| Formula | Space group | Case | Functional | Remark | Result | measured |
|---|---|---|---|---|---|---|
| Pt-Co compound Pt<sub>2</sub>Co<sub>3</sub> | R-3m | - | EAM (force field) | - | volume 13 Å3/atom | - |
| InB<sub>2</sub>N<sub>2</sub>P | I-4m2 | - | PET-OMAD-S (machine-learned potential) | - | elastic modulus C<sub>44</sub> 115.1 GPa; Poisson's ratio ν<sub>H</sub> in the Hill approximation 0.265; empirical Vickers hardness estimate 15.07 GPa; longitudinal sound speed in the polycrystalline material 7.839 km/s; aggregate shear-wave velocity V<sub>S</sub> 4.433 km/s; Debye temperature from elastic constants 667.2 K | - |
| Rb3WO3F3 | R3 | - | r2SCAN+D3(BJ) | - | theoretical smallest direct gap 5.047 eV | - |
| Cs<sub>2</sub>PbCl<sub>4</sub>Br<sub>2</sub> | I4/mmm | - | DFT (PBEsol) | - | volume 33 Å3/atom | - |
| ordered ScTa<sub>0.5</sub>Nb<sub>0.5</sub>O<sub>4</sub> | C2 | - | DFT (r2SCAN) | - | mass density 6.197 g cm⁻³; mean NN distance 1.933 angstrom; lattice constant a 6.800 angstrom; cell length b 10.58 angstrom; c 4.940 angstrom; β angle of the conventional unit cell 132.1 ° | - |
| LuAgOS | Cmme | - | AM05 | doubtful | hole conductivity effective mass (directional harmonic mean) 0.447 m_0 | - |
| scandium silver silicide (ScAg<sub>5</sub>Si) | P4/mmm | - | MS-PBEl | - | theoretical E<sub>g</sub> 0.0 eV | - |
| Ga<sub>2</sub>B<sub>2</sub>AsPSb<sub>2</sub> | C2 | - | MS-PBEl | - | volume 20 Å3/atom | - |
| lithium thallium bismuth bromide (Li<sub>2</sub>TlBiBr<sub>6</sub>) | R-3 | - | optB88-vdW | doubtful | electron band mass 0.60 m_0 | - |
| titanium sulfide (Ti<sub>3</sub>S) | R-3c | - | optB88-vdW | - | theoretical E<sub>g</sub> 0.0 eV | Ti3S (phase not stated): band gap = 0 eV (metallic, no gap) |
| ordered Mg<sub>0.75</sub>Cd<sub>0.25</sub>S<sub>0.25</sub>Se<sub>0.25</sub>Te<sub>0.5</sub> | Cm | pressure: 2 GPa | hybrid DFT (HSE06) | - | theoretical smallest direct gap 2.469 eV | - |
| ordered In<sub>0.75</sub>Ga<sub>0.25</sub>Se<sub>0.75</sub>S<sub>0.25</sub> | Cm | +1% [001] uniaxial strain | HISS | - | theoretical smallest direct gap 1.636 eV | - |
| zinc nickel antimonide (ZnNi<sub>2</sub>Sb) | Fm-3m | - | DFT (PBEsol) | - | lowest zone-center optical phonon frequency (negative if imaginary) 120.9 cm^-1 | - |
| titanium tantalum phosphide (TiTaP) | Pmmn | constrained to the TiVP lattice | vdW-DF-cx | - | mean density of states in a window of roughly ±0.2 eV centred on E<sub>F</sub> 0.465 states/eV per atom | - |
| titanium molybdenum selenide (TiMo<sub>2</sub>Se<sub>6</sub>) | P3m1 | biaxial ε<sub>∥</sub> = -0.5%, (0001) plane | rVV10 | - | mean density of states in a window of roughly ±0.2 eV centred on E<sub>F</sub> 0.198 states/eV per atom; ΔE vs. the undeformed cell 0.595 meV/atom; ⟨σ<sub>∥</sub>⟩ (tension positive) -0.909 GPa | - |
| BaPtIn5 | P4/mmm | - | WC | - | volume 26 Å3/atom | - |
| AlB<sub>2</sub>N<sub>3</sub> | I-4m2 | biaxial ε<sub>∥</sub> = +1.5%, (110) plane | LAK | - | volume 8 Å3/atom | - |
| molybdenum tungsten hydride (MoW<sub>2</sub>H<sub>3</sub>) | Cmcm | - | hybrid DFT (HSE06) | - | longitudinal sound speed in the polycrystalline material 6.025 km/s; aggregate shear-wave velocity V<sub>S</sub> 3.372 km/s; Debye temperature from elastic constants 544.3 K | - |
| zircon-type BiVO<sub>4</sub> | - | -0.8% [100] uniaxial strain | hybrid DFT (HSE06) | - | volume 14 Å3/atom | unstrained BiVO4 (I41/amd): volume = 14.63 Å³/atom (diffraction) |
| Zn<sub>3</sub>Se<sub>2</sub>Te | P3m1 | - | PBEsol+D3 | - | volume 24 Å3/atom | - |
| iron hafnium silicide (Fe<sub>4</sub>HfSi<sub>3</sub>) | P4/mmm | biaxial ε<sub>∥</sub> = -2%, (001) plane | DFT (r2SCAN) | doubtful: the average over energy may be far from the value at the Fermi level itself, and can even change the other way | mean density of states in a window of roughly ±0.2 eV centred on E<sub>F</sub> 0.282 states/eV per atom | - |
| BaFe2PAs | I4mm | +0.75% uniaxial strain along [100] | r2SCAN+rVV10 | - | volume 18 Å3/atom | - |
| ordered NbAs<sub>0.25</sub>P<sub>0.75</sub> | C2 | biaxial ε<sub>∥</sub> = -0.75%, (001) plane | HSE12s | - | theoretical E<sub>g</sub> 0.0 eV | - |
| AgAs<sub>3</sub>O<sub>6</sub> | P2/m | - | DFT (PBEsol) | - | volume 13 Å3/atom | - |